Computed values

- Sr2LaTaO6 in #148: PBEsol polycrystalline shear modulus in the Voigt-Reuss-Hill approximation 47.75 GPa, Young's modulus (Voigt–Reuss–Hill average) 127.5 GPa, C11 231.3 GPa, C12 114.0 GPa, C13 74.67 GPa
- PbGe3Se2Te2 in #42, at the lattice parameters of Sn3PbSe2Te2: HISS calculated Eg^dir 1.096 eV, harmonic average of the effective mass of holes over crystal directions 0.254 mₑ
- CH3N3O2Se in P-1, at 4 GPa: r2SCAN+D3(BJ) (remark: without LO-TO splitting) highest optical phonon frequency at Γ 3218 cm-1
- Ge7SiC4 in #156: SCAN enthalpy of formation 0.6 eV per atom
- Pd3PtNi6 in Pm, Pm order with 18% unlike pairs: HSE06 magnetic moment per atom 0.7 μB/atom
- Ca2SnPbAsP in P4mm, +2% biaxial strain in the (001) plane: SCAN+rVV10 electronic density of states near the Fermi level (within about 0.2 eV) 0.246 states/eV per atom
- Ba4Mg3Al in #123: r2SCAN mean atomic volume 40 A^3/atom
- InNbO4 in P2/c, +1.6% uniaxial strain along [100]: MACE-MPA-0 (machine-learned potential) mean atomic volume 13 A^3/atom; vs observed: unstrained InNbO4 (P2/c): volume 11.96 Å³/atom (diffraction)
- FeCo3Pt in #11, biaxial ε∥ = -0.75%, (001) plane: HSE06 electronic density of states near the Fermi level (within about 0.2 eV) 0.293 states/eV per atom, spin polarization ratio near the Fermi energy -39.39 %, maximum local spin moment 3.363 μB
- Ni4SiGe3 in #6: PBEsol electronic density of states near the Fermi level (within about 0.2 eV) 0.269 states/eV per atom
- Sr2TaNO3 in #71, at 6 GPa: r2SCAN harmonic average of the effective mass of holes over crystal directions 0.352 mₑ
- SiTe in Cmc21, -0.75% uniaxial strain along [001]: HSE06 calculated Eg^dir 0.918 eV
- BiPOS2 in #129, at 1 GPa: r2SCAN+D3(BJ) mean atomic volume 18 A^3/atom
- Ca2Ti2S3O3 in #42: GAM (remark: doubtful) electron band mass 0.51 mₑ
- In7GaSe5S3 in #156, at 3 GPa: r2SCAN+D3(BJ) calculated Eg^dir 0.872 eV
- MgSn5O6 in #99: PBEsol+D3(BJ) calculated Eg^dir 1.353 eV